Relaxed structures from a DFT study of interstitial Ni in GeO2 (P3121)

They can include metastable forms and reference structures, such as a clean host or a free molecule. Learned potentials proposed many of the starting structures, and made any amorphous part.

A periodic cell (Ge24NiO48, charge +3, net moment 3 μB), relaxed in DD-RSH-CAM with forces of up to 0.13 eV/Å left:
73
Lattice="-4.9875 -8.6387 0 -9.9751 0 0 0 0 -11.3487" pbc="T T T"
Ge -8.644 -6.216 -11.288
Ge -1.201 -1.971 -11.271
Ge -6.356 -1.93 -11.264
O -4.121 -4.602 -11.002
O -9.373 -4.738 -10.874
O -2.102 -0.495 -10.924
O -6.775 -0.369 -10.759
O -6.266 -3.065 -9.978
O -13.617 -7.2 -9.941
O -8.661 -7.222 -9.902
O -11.215 -2.974 -9.91
Ge -12.67 -8.532 -9.352
Ge -7.728 -8.548 -9.364
Ge -10.187 -4.277 -9.41
Ge -5.161 -4.229 -9.429
O -5.951 -5.667 -9.043
O -11.194 -5.544 -8.876
O -8.646 -1.222 -8.875
O -3.719 -1.181 -8.794
O -6.522 -8.178 -8.226
O -9.095 -3.835 -8.177
O -4.065 -3.805 -8.222
O -11.635 -8.128 -8.068
Ge -5.921 -6.68 -7.627
Ge -8.506 -2.342 -7.56
Ge -11.026 -6.617 -7.537
Ge -3.533 -2.321 -7.512
O -9.38 -6.823 -7.109
O -4.341 -6.921 -7.03
O -6.892 -2.603 -7.032
O -1.909 -2.557 -7.041
O -6.86 -6.03 -6.343
O -11.859 -6.044 -6.152
O -9.38 -1.8 -6.187
O -4.409 -1.844 -6.123
Ge -8.478 -6.191 -5.801
Ge -10.983 -2.065 -5.669
Ge -13.472 -6.325 -5.647
Ge -6.048 -2.044 -5.64
O -9.069 -4.724 -5.154
O -4.166 -4.835 -5.113
O -6.638 -0.537 -5.085
O -1.575 -0.531 -5.095
O -8.59 -7.296 -4.466
O -13.588 -7.386 -4.299
O -11.164 -3.148 -4.35
O -6.138 -3.104 -4.275
Ge -7.607 -8.553 -3.944
Ge -10.118 -4.405 -3.829
Ge -5.2 -4.449 -3.818
Ge -7.657 -0.082 -3.789
O -10.968 -5.797 -3.29
O -6.211 -5.755 -3.316
O -8.727 -1.314 -3.26
O -3.798 -1.052 -3.154
O -11.676 -8.313 -2.401
O -6.927 -8.177 -2.351
O -4.257 -4.183 -2.371
O -9.294 -3.904 -2.401
Ge -11.034 -6.807 -1.923
Ge -6.171 -6.662 -1.873
Ge -8.732 -2.368 -1.917
O -9.487 -7.206 -1.154
O -4.608 -6.971 -1.248
O -7.181 -2.608 -1.229
Ni -3.399 -0.489 -1.238
O -2.328 -2.561 -1.14
Ge -3.841 -3.367 -0.975
O -12.001 -6.026 -0.704
O -9.692 -1.653 -0.657
O -7.076 -5.984 -0.587
O -4.693 -1.913 -0.51
Ge -13.543 -6.352 -0.055

A periodic cell (Ge24NiO48), relaxed in DD-RSH-CAM with forces of up to 0.20 eV/Å left:
73
Lattice="-4.9875 -8.6387 0 -9.9751 0 0 0 0 -11.3487" pbc="T T T"
Ge -3.614 -6.191 -11.279
O -1.518 -0.311 -10.949
O -9.228 -4.749 -10.827
O -6.778 -0.413 -10.827
O -4.174 -4.675 -10.722
O -8.665 -7.339 -10.058
O -11.157 -2.988 -10.038
O -6.245 -2.972 -10.045
O -13.675 -7.282 -9.95
Ge -7.576 -8.605 -9.642
Ge -12.715 -8.615 -9.466
Ge -10.182 -4.266 -9.487
Ge -5.16 -4.139 -9.4
O -3.377 -1.437 -9.362
O -11.133 -5.579 -8.904
O -6.14 -5.472 -8.911
O -8.709 -1.253 -8.89
O -6.708 -8.098 -8.232
O -11.733 -8.148 -8.123
O -9.227 -3.846 -8.127
O -4.325 -3.542 -8.051
Ge -3.659 -1.95 -7.669
Ge -11.173 -6.631 -7.571
Ge -6.106 -6.61 -7.643
Ge -8.653 -2.336 -7.555
O -2.081 -2.487 -7.065
O -4.529 -6.854 -7.016
O -7.075 -2.615 -6.954
O -9.604 -7.083 -6.876
Ni -4.575 -0.301 -6.413
O -7.056 -6.035 -6.315
O -12.032 -6.027 -6.22
O -9.537 -1.743 -6.213
O -4.621 -1.942 -5.768
Ge -3.673 -6.24 -5.662
Ge -1.197 -1.958 -5.72
Ge -8.594 -6.274 -5.649
Ge -6.295 -2.147 -5.503
O -9.306 -4.805 -5.183
O -4.309 -4.768 -5.081
O -6.783 -0.536 -5.062
O -1.719 -0.439 -5.099
O -11.24 -3.037 -4.371
O -8.667 -7.384 -4.341
O -13.715 -7.332 -4.338
O -6.489 -3.247 -4.208
Ge -12.742 -8.61 -3.756
Ge -10.247 -4.307 -3.817
Ge -5.271 -4.363 -3.718
Ge -2.656 -0.005 -3.734
O -6.188 -5.712 -3.21
O -11.232 -5.586 -3.244
O -8.751 -1.256 -3.226
O -3.704 -1.237 -3.196
O -9.22 -3.871 -2.513
O -6.681 -8.219 -2.384
O -11.764 -8.134 -2.427
O -4.284 -3.83 -2.422
Ge -11.143 -6.632 -1.88
Ge -8.605 -2.379 -1.934
Ge -3.648 -2.331 -1.879
Ge -6.092 -6.713 -1.822
O -9.522 -6.857 -1.37
O -6.995 -2.56 -1.388
O -4.482 -6.84 -1.267
O -2.042 -2.567 -1.331
O -7.014 -6.033 -0.551
O -9.463 -1.804 -0.574
O -4.556 -1.658 -0.595
O -11.987 -6.002 -0.522
Ge -8.63 -6.25 -0.032
Ge -11.083 -1.925 -0.037
Ge -6.149 -1.913 -0.035

A periodic cell (Ge24NiO48, net moment 2 μB), relaxed in DD-RSH-CAM with forces of up to 0.13 eV/Å left:
73
Lattice="-4.9875 -8.6387 0 -9.9751 0 0 0 0 -11.3487" pbc="T T T"
Ge -13.575 -6.255 -11.274
O -1.453 -0.254 -10.98
O -9.196 -4.776 -10.821
O -4.202 -4.735 -10.782
O -6.739 -0.42 -10.767
O -8.688 -7.392 -10.093
O -6.245 -3.01 -10.061
O -11.062 -2.944 -10.041
O -13.615 -7.283 -9.89
Ge -7.541 -8.605 -9.681
Ge -10.143 -4.254 -9.492
O -3.224 -1.508 -9.481
Ge -12.659 -8.618 -9.4
Ge -5.162 -4.195 -9.448
O -11.171 -5.526 -8.939
O -6.157 -5.507 -8.938
O -8.655 -1.247 -8.82
O -6.757 -8.094 -8.222
O -11.651 -8.119 -8.068
O -9.192 -3.869 -8.116
O -4.259 -3.615 -8.139
Ge -3.595 -2.005 -7.809
Ge -6.131 -6.611 -7.639
Ge -11.219 -6.527 -7.57
Ge -8.63 -2.364 -7.51
O -2.048 -2.58 -7.119
O -4.562 -6.852 -6.996
O -9.651 -6.936 -6.877
O -7.058 -2.635 -6.898
Ni -4.624 -0.276 -6.507
O -7.066 -6.007 -6.315
O -12.098 -5.932 -6.236
O -9.552 -1.776 -6.192
Ge -1.226 -2.011 -5.753
Ge -3.727 -6.187 -5.651
Ge -8.606 -6.218 -5.646
O -4.667 -1.928 -5.572
Ge -6.319 -2.16 -5.415
O -1.816 -0.495 -5.179
O -9.26 -4.757 -5.103
O -4.386 -4.73 -5.073
O -6.855 -0.517 -5.105
O -8.716 -7.47 -4.471
O -11.268 -3.035 -4.36
O -13.729 -7.283 -4.328
O -6.596 -3.262 -4.127
Ge -12.77 -8.582 -3.776
Ge -10.257 -4.276 -3.774
Ge -2.679 -0.031 -3.772
Ge -5.314 -4.328 -3.681
O -6.165 -5.719 -3.179
O -11.231 -5.578 -3.24
O -8.767 -1.235 -3.241
O -3.723 -1.207 -3.136
O -6.664 -8.228 -2.46
O -11.767 -8.136 -2.453
O -9.249 -3.836 -2.461
O -4.296 -3.808 -2.402
Ge -11.14 -6.645 -1.893
Ge -8.591 -2.341 -1.94
Ge -6.071 -6.754 -1.819
Ge -3.642 -2.321 -1.847
O -9.508 -6.853 -1.405
O -6.982 -2.523 -1.393
O -2.032 -2.556 -1.305
O -4.474 -6.943 -1.239
O -7.002 -6.083 -0.55
O -9.432 -1.752 -0.579
O -4.551 -1.646 -0.567
O -11.978 -6.043 -0.522
Ge -8.625 -6.277 -0.048
Ge -11.049 -1.889 -0.041
Ge -6.144 -1.915 -0.021

A periodic cell (Ge24NiO48, charge +3, atomic moments summing to 1 μB), relaxed in HSE06 with forces of up to 0.18 eV/Å left:
73
Lattice="-4.9875 -8.6387 0 -9.9751 0 0 0 0 -11.3487" pbc="T T T"
Ge -8.653 -6.174 -11.311
Ge -1.138 -1.958 -11.256
Ge -6.314 -1.842 -11.312
O -4.13 -4.569 -11.005
O -2.127 -0.454 -10.993
O -9.368 -4.64 -10.902
O -6.769 -0.246 -10.825
O -6.281 -2.949 -9.951
O -13.707 -7.173 -9.894
O -8.743 -7.172 -9.871
O -11.284 -2.941 -9.846
Ge -12.7 -8.527 -9.352
Ge -7.782 -8.532 -9.368
Ge -10.212 -4.28 -9.382
Ge -5.185 -4.185 -9.427
O -6.051 -5.642 -9.089
O -11.246 -5.601 -8.915
O -8.694 -1.277 -8.949
O -3.786 -1.212 -8.816
O -6.496 -8.233 -8.237
O -9.092 -3.909 -8.097
O -4.08 -3.869 -8.138
O -11.63 -8.226 -8.015
Ge -5.899 -6.681 -7.653
Ge -8.482 -2.352 -7.556
Ge -10.991 -6.666 -7.53
Ge -3.507 -2.334 -7.477
O -9.292 -6.887 -7.157
O -4.261 -6.948 -7.111
O -6.81 -2.612 -7.074
O -1.832 -2.609 -7.072
O -6.773 -5.996 -6.29
O -11.781 -6.022 -6.103
O -9.314 -1.714 -6.147
O -4.321 -1.779 -6.016
Ge -8.444 -6.176 -5.796
Ge -13.454 -6.308 -5.662
Ge -10.957 -2.037 -5.643
Ge -6.03 -1.997 -5.621
O -4.159 -4.756 -5.185
O -9.061 -4.651 -5.198
O -1.645 -0.471 -5.151
O -6.633 -0.439 -5.109
O -8.677 -7.259 -4.42
O -13.694 -7.357 -4.271
O -11.203 -3.106 -4.274
O -6.195 -3.064 -4.218
Ge -2.791 -0.013 -3.956
Ge -5.231 -4.465 -3.846
Ge -10.142 -4.431 -3.828
Ge -7.725 -0.084 -3.784
O -11.07 -5.843 -3.354
O -6.279 -5.811 -3.385
O -8.807 -1.393 -3.331
O -3.875 -1.037 -2.958
O -4.251 -4.306 -2.358
O -11.785 -8.372 -2.312
O -6.96 -8.279 -2.327
O -9.274 -4.021 -2.341
Ge -11.054 -6.838 -1.926
Ge -6.185 -6.698 -1.887
Ge -8.69 -2.429 -1.928
O -4.585 -7.077 -1.287
O -7.055 -2.635 -1.317
Ni -3.271 -0.575 -1.298
O -9.451 -7.217 -1.2
O -2.224 -2.571 -1.212
Ge -3.788 -3.365 -1.023
O -11.972 -5.96 -0.671
O -7.025 -5.931 -0.559
O -9.562 -1.641 -0.585
O -4.575 -1.836 -0.51
Ge -13.557 -6.349 -0.064

A periodic cell (Ge24NiO48, charge +2, atomic moments summing to 1.9 μB), relaxed in HSE06 with forces of up to 0.13 eV/Å left:
73
Lattice="-4.9875 -8.6387 0 -9.9751 0 0 0 0 -11.3487" pbc="T T T"
Ge -3.698 -6.325 -11.347
Ge -11.065 -2.007 -11.345
Ge -6.038 -1.927 -11.329
O -9.16 -4.749 -10.829
O -4.217 -4.748 -10.829
O -1.688 -0.449 -10.804
O -6.616 -0.341 -10.666
Ni -10.64 -7.224 -10.62
O -13.825 -7.408 -9.97
O -8.684 -7.36 -10.036
O -11.279 -3.134 -9.992
O -6.281 -3.015 -9.983
Ge -5.255 -4.34 -9.456
Ge -10.183 -4.368 -9.438
Ge -7.866 -0.092 -9.369
Ge -2.698 -0.091 -9.426
O -11.052 -5.912 -9.072
O -6.317 -5.668 -9.014
O -8.822 -1.477 -8.971
O -3.828 -1.333 -8.96
O -4.261 -3.961 -8.064
O -11.827 -8.298 -8.01
O -6.748 -8.263 -8.034
O -9.29 -4.027 -7.985
Ge -6.159 -6.678 -7.568
Ge -11.132 -6.781 -7.472
Ge -8.649 -2.459 -7.501
Ge -3.663 -2.394 -7.549
O -4.489 -6.881 -7.079
O -6.973 -2.651 -7.056
O -1.985 -2.586 -7.083
O -9.484 -7.017 -6.966
O -6.998 -5.976 -6.201
O -11.992 -5.9 -6.248
O -9.475 -1.683 -6.171
O -4.493 -1.679 -6.183
Ge -3.672 -6.165 -5.699
Ge -6.153 -1.915 -5.681
Ge -1.176 -1.882 -5.689
Ge -8.631 -6.234 -5.629
O -9.264 -4.659 -5.19
O -4.241 -4.589 -5.199
O -6.792 -0.338 -5.243
O -1.808 -0.319 -5.207
O -13.753 -7.22 -4.291
O -11.277 -2.904 -4.26
O -6.32 -2.928 -4.254
O -8.783 -7.235 -4.183
Ge -12.753 -8.586 -3.838
Ge -7.774 -8.624 -3.789
Ge -10.198 -4.19 -3.784
Ge -5.246 -4.234 -3.8
O -6.235 -5.629 -3.388
O -3.801 -1.312 -3.276
O -8.805 -1.233 -3.262
O -11.261 -5.493 -3.237
O -11.668 -8.217 -2.486
O -6.762 -8.245 -2.392
O -9.156 -3.884 -2.4
O -4.281 -3.911 -2.363
Ge -11.086 -6.664 -1.99
Ge -6.004 -6.717 -2.05
Ge -3.591 -2.37 -1.89
Ge -8.567 -2.307 -1.894
O -4.37 -6.974 -1.474
O -1.928 -2.642 -1.401
O -6.894 -2.465 -1.401
O -9.573 -7.021 -1.091
O -6.77 -5.967 -0.619
O -9.396 -1.731 -0.452
O -4.385 -1.661 -0.471
O -11.935 -6.244 -0.436
Ge -8.354 -6.197 -0.027

A periodic cell (Ge24NiO48, charge +1, atomic moments summing to 1 μB), relaxed in HSE06:
73
Lattice="-4.9875 -8.6387 0 -9.9751 0 0 0 0 -11.3487" pbc="T T T"
Ge -6.069 -1.981 -11.344
O -1.73 -0.408 -10.853
O -4.216 -4.741 -10.828
O -9.077 -4.642 -10.798
O -6.684 -0.408 -10.773
Ni -10.792 -7.223 -10.405
O -13.881 -7.415 -10.005
O -8.772 -7.373 -10.033
O -11.239 -3.037 -9.976
O -6.26 -3.022 -9.951
Ge -2.731 -0.054 -9.463
Ge -10.134 -4.275 -9.437
Ge -5.235 -4.348 -9.44
Ge -7.812 -0.027 -9.423
O -11.071 -5.742 -9.033
O -6.302 -5.652 -8.962
O -8.767 -1.408 -8.963
O -3.799 -1.347 -8.968
O -6.762 -8.262 -8.062
O -4.216 -3.968 -8.06
O -11.838 -8.228 -8.005
O -9.242 -3.946 -7.975
Ge -6.146 -6.7 -7.557
Ge -3.607 -2.4 -7.563
Ge -11.122 -6.699 -7.509
Ge -8.582 -2.385 -7.507
O -4.477 -6.919 -7.073
O -1.93 -2.598 -7.091
O -9.472 -6.966 -7.018
O -6.912 -2.611 -7.049
O -6.979 -6.012 -6.173
O -11.987 -5.892 -6.229
O -9.428 -1.655 -6.157
O -4.42 -1.704 -6.171
Ge -3.659 -6.208 -5.689
Ge -6.081 -1.92 -5.659
Ge -1.126 -1.899 -5.69
Ge -8.628 -6.254 -5.64
O -9.272 -4.7 -5.156
O -4.291 -4.661 -5.178
O -6.712 -0.347 -5.205
O -1.78 -0.345 -5.207
O -13.736 -7.276 -4.298
O -8.811 -7.316 -4.252
O -11.272 -2.931 -4.277
O -6.291 -2.95 -4.251
Ge -12.713 -8.614 -3.819
Ge -10.25 -4.254 -3.768
Ge -5.274 -4.293 -3.768
Ge -2.779 -0.013 -3.801
O -6.32 -5.625 -3.307
O -8.758 -1.285 -3.291
O -3.794 -1.347 -3.294
O -11.347 -5.523 -3.23
O -6.752 -8.278 -2.411
O -11.674 -8.238 -2.442
O -9.226 -3.902 -2.384
O -4.267 -3.947 -2.366
Ge -11.081 -6.675 -1.951
Ge -6.112 -6.719 -1.953
Ge -3.6 -2.395 -1.899
Ge -8.58 -2.346 -1.904
O -4.433 -6.928 -1.479
O -9.4 -6.82 -1.45
O -1.938 -2.652 -1.397
O -6.921 -2.594 -1.396
O -6.867 -6.067 -0.499
O -9.412 -1.684 -0.501
O -4.418 -1.698 -0.497
O -11.936 -6.238 -0.428
Ge -3.698 -6.317 -0.02
Ge -8.539 -6.205 -0.034
Ge -11.073 -1.959 -0.018

A periodic cell (Ge24NiO48, charge -1, atomic moments summing to 1 μB), relaxed in HSE06 with forces of up to 0.12 eV/Å left:
73
Lattice="-4.9875 -8.6387 0 -9.9751 0 0 0 0 -11.3487" pbc="T T T"
Ge -11.099 -1.949 -11.341
Ge -6.136 -1.88 -11.29
Ni -10.714 -7.062 -10.863
O -4.427 -4.698 -10.861
O -8.896 -4.519 -10.787
O -1.738 -0.403 -10.826
O -6.783 -0.318 -10.733
O -8.799 -7.351 -10.045
O -13.944 -7.314 -9.962
O -11.215 -3.05 -9.973
O -6.303 -2.895 -9.869
Ge -7.748 -8.612 -9.467
Ge -10.077 -4.309 -9.524
Ge -12.902 -8.591 -9.399
Ge -5.332 -4.295 -9.427
O -11.085 -5.731 -9.115
O -8.844 -1.338 -8.885
O -3.754 -1.332 -8.943
O -6.381 -5.561 -8.836
O -11.841 -8.169 -8.055
O -6.725 -8.245 -8.074
O -4.238 -3.952 -8.083
O -9.276 -3.957 -7.992
Ge -11.102 -6.646 -7.592
Ge -3.591 -2.408 -7.566
Ge -6.12 -6.697 -7.527
Ge -8.606 -2.416 -7.505
O -9.447 -6.897 -7.109
O -1.937 -2.68 -7.057
O -6.928 -2.63 -7.054
O -4.447 -6.911 -7.041
O -11.945 -5.876 -6.259
O -4.433 -1.732 -6.178
O -6.948 -6.089 -6.104
O -9.427 -1.775 -6.099
Ge -8.626 -6.317 -5.657
Ge -3.596 -6.208 -5.664
Ge -6.092 -1.944 -5.657
Ge -11.096 -2.042 -5.629
O -1.76 -0.486 -5.171
O -6.726 -0.372 -5.233
O -9.192 -4.77 -5.076
O -4.273 -4.68 -5.136
O -8.9 -7.565 -4.472
O -13.633 -7.256 -4.27
O -11.279 -3.116 -4.259
O -6.292 -2.992 -4.259
Ge -12.579 -8.564 -3.754
Ge -2.787 -0.079 -3.798
Ge -10.217 -4.401 -3.68
Ge -5.298 -4.346 -3.736
O -6.36 -5.655 -3.285
O -3.814 -1.405 -3.274
O -8.698 -1.21 -3.27
O -11.201 -5.717 -3.128
O -6.699 -8.356 -2.468
O -11.461 -8.324 -2.441
O -4.336 -3.955 -2.313
O -9.248 -3.825 -2.334
O -8.807 -6.62 -1.994
Ge -6.304 -6.74 -1.878
Ge -8.601 -2.273 -1.888
Ge -10.695 -6.822 -1.78
Ge -3.666 -2.407 -1.844
O -4.607 -6.986 -1.441
O -2.001 -2.636 -1.352
O -6.956 -2.542 -1.336
O -12.132 -6.045 -0.501
O -9.454 -1.614 -0.497
O -4.48 -1.645 -0.468
O -6.904 -6.116 -0.348
Ge -8.694 -6.165 -0.212
Ge -3.808 -6.26 -0.068

A periodic cell (Ge24NiO48, charge +4, atomic moments summing to 1.8 μB), relaxed in HSE06 with forces of up to 0.23 eV/Å left:
73
Lattice="-4.9875 -8.6387 0 -9.9751 0 0 0 0 -11.3487" pbc="T T T"
Ge -6.017 -2.068 -11.292
Ge -11.072 -1.913 -11.277
Ge -8.731 -6.251 -11.222
O -1.785 -0.354 -10.861
O -9.346 -4.684 -10.806
O -4.315 -4.452 -10.792
O -6.533 -0.404 -10.815
O -13.037 -7.258 -10.543
O -8.839 -7.349 -9.879
O -11.306 -2.946 -9.883
O -6.336 -2.949 -9.823
Ge -12.612 -8.606 -9.397
Ge -2.775 -0.037 -9.433
Ge -5.316 -4.296 -9.3
Ge -10.246 -4.231 -9.349
O -3.815 -1.364 -8.955
O -6.286 -5.694 -8.924
O -11.209 -5.617 -8.878
O -8.744 -1.204 -8.95
O -6.757 -8.302 -8.036
O -11.676 -8.222 -7.997
O -4.253 -3.964 -7.966
O -9.186 -3.834 -8.01
Ge -6.126 -6.76 -7.515
Ge -11.068 -6.654 -7.481
Ge -3.594 -2.387 -7.542
Ge -8.568 -2.269 -7.522
O -4.433 -6.929 -7.082
O -1.915 -2.629 -7.085
O -6.923 -2.567 -6.998
O -9.433 -6.974 -6.899
O -9.425 -1.554 -6.155
O -11.914 -6.041 -6.078
O -4.38 -1.716 -6.112
O -6.904 -6.143 -6.035
Ge -13.59 -6.304 -5.656
Ge -1.12 -1.864 -5.737
Ge -8.59 -6.159 -5.633
Ge -6.039 -1.951 -5.615
O -1.869 -0.327 -5.23
O -4.185 -4.747 -5.056
O -9.082 -4.593 -5.092
O -6.626 -0.387 -5.051
O -13.788 -7.369 -4.257
O -11.239 -2.85 -4.267
O -6.205 -2.994 -4.181
O -8.945 -7.357 -4.037
Ge -5.323 -4.43 -3.794
Ge -10.173 -4.132 -3.781
Ge -2.81 -0.197 -3.795
Ge -7.785 -0.064 -3.783
O -11.106 -5.596 -3.373
O -6.42 -5.692 -3.306
O -3.858 -1.502 -3.285
O -8.76 -1.338 -3.142
Ge -10.298 -7.025 -2.816
O -6.926 -8.378 -2.35
O -11.634 -8.147 -2.445
O -9.225 -3.951 -2.32
O -4.229 -4.113 -2.208
Ge -6.341 -6.793 -1.935
Ge -8.576 -2.425 -1.765
Ge -3.538 -2.412 -1.819
O -4.657 -6.85 -1.413
O -6.889 -2.659 -1.331
O -1.898 -2.686 -1.337
O -9.865 -7.069 -1.083
O -12.135 -5.741 -0.865
Ge -3.977 -5.373 -0.836
O -7.187 -6.006 -0.63
O -4.398 -1.714 -0.484
Ni -11.782 -7.478 -0.42
O -9.395 -1.693 -0.4

A periodic cell (Ge24NiO48, charge -2), relaxed in HSE06 with forces of up to 0.13 eV/Å left:
73
Lattice="-4.9875 -8.6387 0 -9.9751 0 0 0 0 -11.3487" pbc="T T T"
Ge -8.524 -6.344 -11.304
Ge -6.119 -1.95 -11.341
Ge -10.947 -1.891 -11.162
O -1.816 -0.337 -10.92
O -9.146 -4.768 -10.825
O -4.17 -4.692 -10.836
O -6.663 -0.355 -10.839
O -13.728 -7.315 -9.982
O -6.31 -3.046 -9.972
O -8.786 -7.381 -9.909
Ge -5.266 -4.37 -9.479
Ge -10.497 -4.163 -9.536
O -11.238 -2.475 -9.471
Ge -2.752 -0.09 -9.452
Ge -12.67 -8.616 -9.45
O -6.283 -5.724 -9.004
O -8.701 -1.335 -9.023
O -11.418 -5.57 -8.922
O -3.866 -1.344 -8.912
O -9.326 -3.978 -8.171
O -6.726 -8.335 -8.051
O -11.688 -8.226 -8.046
O -4.317 -3.987 -8.045
Ge -8.674 -2.446 -7.651
Ge -6.102 -6.761 -7.585
Ge -11.098 -6.634 -7.56
Ge -3.675 -2.431 -7.542
O -9.427 -6.878 -7.06
O -4.42 -6.945 -7.087
O -7.019 -2.694 -7.082
O -2.071 -2.781 -6.932
O -9.497 -1.716 -6.263
O -6.902 -6.058 -6.173
O -4.524 -1.721 -6.17
O -11.911 -6.023 -6.11
Ge -8.571 -6.254 -5.657
Ge -3.625 -6.238 -5.678
Ge -6.196 -1.969 -5.706
Ge -1.156 -1.968 -5.679
O -4.257 -4.68 -5.165
O -6.796 -0.383 -5.242
O -1.784 -0.398 -5.206
O -9.123 -4.667 -5.107
O -13.803 -7.308 -4.281
O -8.782 -7.334 -4.269
O -6.328 -2.993 -4.272
O -11.258 -2.991 -4.239
Ge -10.216 -4.319 -3.771
Ge -5.275 -4.309 -3.77
Ge -7.78 -0.015 -3.832
Ge -2.743 -0.021 -3.773
O -8.772 -1.393 -3.382
O -11.192 -5.704 -3.293
O -6.31 -5.647 -3.278
O -3.733 -1.369 -3.238
O -11.718 -8.35 -2.437
O -6.643 -8.3 -2.436
O -4.263 -3.964 -2.363
O -9.386 -3.848 -2.263
Ge -11.004 -6.828 -1.939
Ge -6.05 -6.733 -1.905
Ge -8.651 -2.267 -1.852
Ge -3.574 -2.43 -1.828
O -4.356 -6.906 -1.453
O -9.344 -7.021 -1.393
O -6.997 -2.626 -1.369
O -1.951 -2.73 -1.174
O -11.85 -6.053 -0.569
O -9.425 -1.305 -0.591
O -6.857 -6.083 -0.479
O -4.456 -1.711 -0.482
Ni -10.674 -4.118 -0.445
Ge -13.534 -6.254 -0.024

A periodic cell (Ge24NiO48, charge +3, atomic moments summing to 2.8 μB), relaxed in HSE06 with forces of up to 0.28 eV/Å left:
73
Lattice="-4.9875 -8.6387 0 -9.9751 0 0 0 0 -11.3487" pbc="T T T"
Ge -8.604 -6.182 -11.303
Ge -6.369 -1.889 -11.287
Ge -1.169 -1.934 -11.265
O -4.132 -4.576 -10.99
O -2.092 -0.421 -10.955
O -9.35 -4.657 -10.925
O -6.806 -0.278 -10.819
O -13.709 -7.17 -9.878
O -8.718 -7.166 -9.858
O -11.296 -2.97 -9.886
O -6.346 -3.005 -9.93
Ge -7.765 -8.537 -9.35
Ge -10.213 -4.294 -9.418
Ge -5.213 -4.211 -9.413
Ge -12.716 -8.537 -9.342
O -6.059 -5.678 -9.069
O -11.245 -5.614 -8.935
O -8.716 -1.284 -8.942
O -3.789 -1.22 -8.835
O -6.515 -8.25 -8.175
O -9.098 -3.929 -8.123
O -4.092 -3.883 -8.144
O -11.64 -8.23 -8.011
Ge -5.909 -6.694 -7.618
Ge -8.483 -2.38 -7.57
Ge -11.002 -6.666 -7.539
Ge -3.517 -2.343 -7.499
O -4.269 -6.95 -7.079
O -9.308 -6.902 -7.147
O -6.811 -2.63 -7.082
O -1.841 -2.62 -7.095
O -6.794 -6.001 -6.263
O -11.782 -6.008 -6.111
O -9.308 -1.764 -6.148
O -4.329 -1.774 -6.049
Ge -8.472 -6.178 -5.791
Ge -10.96 -2.057 -5.671
Ge -13.449 -6.293 -5.647
Ge -6.031 -1.984 -5.642
O -9.093 -4.657 -5.192
O -4.147 -4.736 -5.182
O -1.587 -0.46 -5.186
O -6.646 -0.428 -5.131
O -8.677 -7.278 -4.407
O -11.239 -3.103 -4.287
O -13.673 -7.336 -4.246
O -6.184 -3.026 -4.219
Ge -7.636 -8.57 -3.955
Ge -10.179 -4.427 -3.828
Ge -5.216 -4.421 -3.845
Ge -7.711 -0.079 -3.785
O -6.262 -5.764 -3.383
O -11.073 -5.858 -3.345
O -8.805 -1.376 -3.331
O -3.81 -1.082 -3.066
O -4.229 -4.273 -2.361
O -11.715 -8.395 -2.335
O -6.874 -8.23 -2.348
O -9.325 -4.005 -2.344
Ge -11.036 -6.845 -1.91
Ge -6.12 -6.669 -1.897
Ge -8.722 -2.419 -1.93
O -4.517 -7.042 -1.303
O -7.103 -2.666 -1.305
Ni -3.369 -0.486 -1.286
O -9.419 -7.234 -1.195
O -2.276 -2.525 -1.216
Ge -3.821 -3.349 -0.99
O -11.927 -5.982 -0.634
O -6.982 -5.932 -0.56
O -9.59 -1.625 -0.596
O -4.653 -1.861 -0.483
Ge -13.527 -6.342 -0.04

A periodic cell (Ge24NiO48, charge +4, atomic moments summing to 2 μB), relaxed in DD-RSH-CAM with forces of up to 0.17 eV/Å left:
73
Lattice="-4.9875 -8.6387 0 -9.9751 0 0 0 0 -11.3487" pbc="T T T"
Ge -8.653 -6.319 -11.262
Ge -11.061 -1.991 -11.275
Ge -6.078 -2.075 -11.242
O -9.318 -4.825 -10.791
O -4.317 -4.513 -10.767
O -6.668 -0.487 -10.774
O -1.75 -0.482 -10.789
O -13.182 -7.255 -10.238
O -8.803 -7.462 -10
O -11.255 -3.104 -9.981
O -6.317 -3.024 -9.839
Ge -10.221 -4.34 -9.392
Ge -2.761 -0.085 -9.441
Ge -5.307 -4.332 -9.319
Ge -7.604 -0.077 -9.319
O -11.171 -5.701 -8.893
O -6.269 -5.683 -8.88
O -3.781 -1.369 -8.916
O -8.713 -1.277 -8.89
O -6.781 -8.259 -8.089
O -9.217 -3.877 -8.074
O -11.679 -8.231 -7.976
O -4.293 -3.95 -7.994
Ge -6.168 -6.763 -7.52
Ge -11.128 -6.672 -7.469
Ge -8.628 -2.359 -7.516
Ge -3.647 -2.41 -7.549
O -4.535 -6.906 -6.999
O -2.017 -2.637 -7.047
O -7.021 -2.598 -6.945
O -9.545 -6.941 -6.831
O -12.029 -6.034 -6.161
O -4.476 -1.76 -6.176
O -9.522 -1.655 -6.217
O -6.981 -6.221 -6.064
Ge -1.181 -1.901 -5.754
Ge -3.667 -6.302 -5.64
Ge -8.623 -6.18 -5.637
Ge -6.09 -1.96 -5.641
O -1.937 -0.403 -5.247
O -9.067 -4.632 -5.106
O -6.671 -0.434 -5.081
O -4.194 -4.799 -4.958
O -13.721 -7.382 -4.291
O -11.208 -2.891 -4.324
O -6.127 -2.938 -4.188
O -8.891 -7.334 -4.051
Ge -5.304 -4.356 -3.759
Ge -10.12 -4.109 -3.829
Ge -2.75 -0.128 -3.789
Ge -7.71 -0.013 -3.784
O -10.976 -5.565 -3.398
O -6.379 -5.562 -3.205
O -3.803 -1.353 -3.192
O -8.669 -1.199 -3.042
Ge -10.216 -6.976 -2.844
O -6.782 -8.264 -2.461
O -11.555 -8.057 -2.521
O -9.176 -3.819 -2.428
O -4.257 -3.971 -2.203
Ge -6.245 -6.729 -1.934
Ge -8.555 -2.361 -1.775
Ge -3.581 -2.296 -1.774
O -4.59 -6.708 -1.398
O -6.912 -2.607 -1.296
O -1.974 -2.609 -1.314
O -9.748 -7.012 -1.161
O -12.162 -5.551 -0.921
Ge -3.952 -5.213 -0.89
O -7.11 -6.099 -0.596
Ni -11.676 -7.466 -0.498
O -9.422 -1.761 -0.411
O -4.479 -1.733 -0.439
